formula	symmetry	system	theory	remark	result	expt.
Cr3Mo3Si2	No. 155	1 + 1 superlattice	mBEEF	-	density of states N(E) averaged over approximately E_F ± 0.4 eV 0.590 states/eV per atom	-
Cu2PdAuSn2	No. 129	2 + 2 superlattice	HSE03+SOC	-	calculated band gap E_g 0.00 eV	-
LaCo	No. 194	-	AM05	-	calculated band gap E_g 0.00 eV	-
BaAuGa	No. 62	-	PET-MAD-S 1.6 (machine-learned potential)	-	compression modulus 44 GPa	-
Sb3S2	No. 166	-	PET-OMat-S (machine-learned potential)	-	average volume per atom 26.1 Å³/atom	-
LaNiSnSi	No. 63	-	LDA	-	density of states N(E) averaged over approximately E_F ± 0.4 eV 0.410 states/eV per atom	-
Pb2Bi2S5	-	freestanding sheet	r²SCAN+rVV10	-	a-axis length 4.083 Å; average nearest-neighbor distance 2.850 Å; thickness between the outermost atoms 13.55 Å	-
HfTiCo2B6	No. 12	2 + 2 superlattice	PET-OMat-S (machine-learned potential)	-	formation energy from the elements -0.69 eV per atom	-
BSe	-	freestanding sheet, two layers, parallel, Se over B	HSE06+D3	-	electron affinity χ 2.74 eV	-
B2 Mo0.5W0.5	-	1 + 1 superlattice	OFR2	-	density of states N(E) averaged over approximately E_F ± 0.4 eV 0.521 states/eV per atom	-
Au2NiRhO4	No. 166	1 + 1 superlattice	PBEsol	-	density of states N(E) averaged over approximately E_F ± 0.4 eV 0.378 states/eV per atom; spin polarization near the Fermi level 31.37 %	-
W4Ni	I4/m	-	PBEsol	-	average volume per atom 14.8 Å³/atom	-
YAuCd	No. 123	-	PBEsol	-	formation energy from the elements -0.56 eV per atom	-
HfZrIn6	I4mm	1 + 1 superlattice	AM05	-	density of states N(E) averaged over approximately E_F ± 0.4 eV 0.319 states/eV per atom	-
CoPdGe2	No. 26	1 + 1 superlattice	PET-OMat-S (machine-learned potential)	-	average volume per atom 14.8 Å³/atom	-
Ca4Pt4ZnCd	No. 59	2 + 2 superlattice	PET-OMAD-S (machine-learned potential)	-	G_VRH 32.68 GPa; E_VRH 86.68 GPa; isotropic Poisson ratio (VRH) 0.326; isotropic aggregate V_P 3.791 km/s; polycrystalline shear wave velocity 1.926 km/s; Θ_D (elastic) 232.6 K	-
TaP	No. 109	-	sX-LDA	-	calculated band gap E_g 0.00 eV	band gap = 0 eV (metallic, no gap)
BaAg2ZnSi	No. 44	-	PBEsol	-	formation energy from the elements -0.18 eV per atom	-
InGaAl2Sb4	No. 16	-	OFR2	-	density of states N(E) averaged over approximately E_F ± 0.4 eV 0.378 states/eV per atom	-
VMo2Si3C6	No. 156	-	r2SCAN	-	formation energy from the elements 0.09 eV per atom	-
Ta5Ru	No. 12	-	PET-OMAD-S (machine-learned potential)	-	average volume per atom 16.9 Å³/atom	-
MgCdTeSe	P4/mmm	1 + 1 superlattice	PET-OMAD-S (machine-learned potential)	-	average volume per atom 24.0 Å³/atom	-
Sr3MgSe2S2	P4mm	4 + 4 superlattice	r2SCAN	-	calculated band gap E_g 2.45 eV	-
ordered TiSe0.5S0.5	No. 187	1 + 1 superlattice	MS2	-	average volume per atom 15.8 Å³/atom	-
MgCdZn2Se4	No. 25	-	r2SCAN	-	average volume per atom 25.0 Å³/atom	-
GaAlSeS	-	freestanding sheet, two layers, parallel, Se over S	HISS	doubtful	electron affinity χ 3.21 eV	-
Sn2Pb2SSeTe2	No. 166	4 + 4 superlattice	HSE06	-	calculated band gap E_g 0.42 eV	-
ReMoB2	No. 13	2 + 2 superlattice	TM	-	density of states N(E) averaged over approximately E_F ± 0.4 eV 0.505 states/eV per atom	-
Ag2SiSTe2	No. 36	-	MS-B86bl	-	calculated band gap E_g 0.77 eV	-
TiN	-	-	r2SCAN	-	a-axis length 4.240 Å; ρ 5.392 g/cc; average nearest-neighbor distance 2.120 Å; mean bond length at the Ti site for 6-fold coordination 2.120 Å	a = 4.238 Å (rocksalt), density = 5.44 g/cm³ (NaCl type)
Ag4SbBi	No. 216	-	EV93	-	density of states N(E) averaged over approximately E_F ± 0.4 eV 0.377 states/eV per atom	-
CaMnO2	No. 59	2 + 2 superlattice	SevenNet-0 (machine-learned potential)	-	average volume per atom 12.7 Å³/atom	-